Experimentally, Bi4O7 (P-1) has a volume of 15.47 Å³/atom (diffraction). With r²SCAN, we obtain for Bi4O7 [P-1] an average volume per atom of 15.6 Å3/atom.
With PET-OMat-S (machine-learned potential), we obtain for Mn replacing Co (MnCo) (next to 4 Co and 4 Ir) in IrCo2Ga [F-43m] (1/16 substitution) an energy of substitution of -0.80 eV.
Calculations on a (100)-oriented surface of GaAl4PAs4 [Imm2] (8.0 Å slab) with HSEsol (remark: doubtful: it includes the strain energy of another functional's geometry) yield a surface energy γ of 0.88 J m⁻².
With GGA-PBEsol, we obtain for Ti2WMoC4 [R3m] a lowest q = 0 optical phonon frequency ν_opt (minus sign if imaginary) of 80.16 1/cm.